Computed values

crystal & space group & system & functional & remark & result & experiment \\
\hline
L10 CoPt & P4/mmm & +0.5% uniaxial strain along [001] & DFT (PBEsol) & - & magnetization M 1.09 μ_B/atom & unstrained CoPt (P4/mmm): net moment = 1.2 μB/atom \\
intermetallic Y$_{2}$Cu$_{4}$Pb$_{5}$ & I4/mmm & - & DFT (PBEsol) & without LO-TO splitting & top zone-centre optical mode 183 cm⁻¹ & - \\
CsScS2 & P63/mmc & at 1.5 GPa & HSE06 hybrid DFT & - & a-axis lattice constant 3.839 Å; c-axis lattice parameter 15.71 Å; mass density 4.008 g/cc; mean distance to the closest neighbouring atom 2.802 Å; minimum distance from Cs to its nearest neighbors 3.378 Å; distance from cesium to the furthest atom in its first coordination sphere 3.378 Å & - \\
YAsO$_{4}$ & P2$_{1}$/c & - & rSCAN & - & hole eff. mass (directional harmonic avg.) 1.369 m_0 & - \\
NiCN2 & P63/mmc & on the lattice of PbCN2 & PBEsol+SOC & - & magnetization M 0.49 μ_B/atom & - \\
W$_{2}$Mo$_{2}$SSe$_{7}$ & P3m1 & +0.5% equibiaxial strain in (0001) & DFT-LDA & - & calculated lowest direct bandgap 0.676 eV & - \\
cobalt gallium carbide Co$_{5}$GaC$_{2}$ & Immm & +0.5% equibiaxial strain in (001) & r2SCAN meta-GGA & doubtful: it relaxed to a cell whose proportions differ from the given one's by over 8% & N(E) within ~0.4 eV of E$_{F}$ 0.612 states/eV per atom; largest atomic spin magnetic moment 1.764 Bohr magnetons; E$_{strained}$ − E$_{unstrained}$ 0.345 meV per atom; average in-plane normal stress (+ tensile, − compressive) 1.359 GPa & - \\
In$_{2}$VCl$_{5}$Br & I4mm & - & r2SCAN meta-GGA & - & spin polarization P close to the Fermi level 97.19 %; largest atomic spin magnetic moment 1.452 Bohr magnetons & - \\
mercury magnesium sulfide HgMg$_{4}$S$_{5}$ & I$\bar{4}$ & - & HSE06 hybrid DFT & - & optical absorption threshold at 10 per micron 4.054 eV; reflectivity at 589 nm 13.85 %; refractive index at a wavelength of 589 nm 2.186; extinction coefficient k at 589 nm 0.000; refractive index at a wavelength of 193 nm 3.050; extinction coefficient k at 193 nm 0.672 & - \\
cesium rubidium sulfide Cs$_{3}$RbS$_{2}$ & P$\bar{4}$m2 & - & SCAN+rVV10 & - & hole eff. mass (directional harmonic avg.) 2.145 m_0 & - \\
Ag2C3S3 & P-1 & - & r2SCAN meta-GGA & - & N(E) within ~0.4 eV of E$_{F}$ 0.177 states/eV per atom & - \\
Sn$_{2}$SiC & R3m & - & HSE06 hybrid DFT & doubtful & N(E) within ~0.2 eV of E$_{F}$ 0.264 states/eV per atom & - \\
aluminum silver gold oxide Al$_{2}$AgAuO$_{4}$ & P$\bar{6}$m2 & - & AK13 & - & hole eff. mass (directional harmonic avg.) 0.562 m_0 & - \\
intermetallic AuAgCo$_{2}$In$_{2}$ & P3m1 & - & PBEsol+SOC & - & N(E) within ~0.2 eV of E$_{F}$ 0.958 states/eV per atom; largest atomic spin magnetic moment 1.279 Bohr magnetons; max. abs. orbital moment on a single atom 0.119 Bohr magnetons & - \\
RbAsF4 & C2 & - & DFT (PBEsol) & without LO-TO splitting & top zone-centre optical mode 596 cm⁻¹ & - \\
cadmium mercury zinc sulfide CdHg$_{3}$Zn$_{4}$S$_{8}$ & P3m1 & - & DFT (PBEsol) & without LO-TO splitting & top zone-centre optical mode 332 cm⁻¹ & - \\
Sr2PtGe & R3m & - & optB88-vdW & - & heat of formation -0.74 eV atom⁻¹ & - \\
Cu$_{3}$NS$_{4}$ & I$\bar{4}$2m & - & r2SCAN meta-GGA & - & mean atomic volume 15.6 Å3/atom & - \\
intermetallic PtIrNi & P3m1 & - & HSE06 hybrid DFT & - & calculated band-gap energy 0.00 eV & - \\
Bi4Se3 & C2/m & - & rev-vdW-DF2 & - & mean atomic volume 32.5 Å3/atom & Bi4Se3 (R-3m): volume = 30.08 Å³/atom (diffraction) \\
Na$_{2}$BaMnP$_{2}$O$_{8}$ & P$\bar{3}$m1 & - & HSE06+BSE & - & lowest direct exciton binding energy 0.994 eV; refractive index at 589 nm including excitonic effects 1.665 & - \\
thiourea phase I (CH$_{4}$N$_{2}$S) & - & pressure: 4 GPa & HSE06+D3 & - & a-axis lattice constant 8.056 Å; lattice parameter b 5.297 Å; c-axis lattice parameter 6.635 Å; mass density 1.786 g/cc; mean distance to the closest neighbouring atom 1.136 Å; minimum distance from N to its nearest neighbors 1.009 Å & CH4N2S (Pmc21): a = 8.519 Å (123 K, diffraction, on the paper's own axes) \\
Co$_{2}$PdGeSi$_{2}$ & P4/mmm & pressure: 6 GPa & PBEsol+SOC & - & largest atomic spin magnetic moment 0.480 Bohr magnetons; max. abs. orbital moment on a single atom 0.021 Bohr magnetons & - \\
lutetium copper oxide LuCuO$_{3}$ & Pbcm & - & DFT (PBEsol) & - & heat of formation -2.11 eV atom⁻¹ & - \\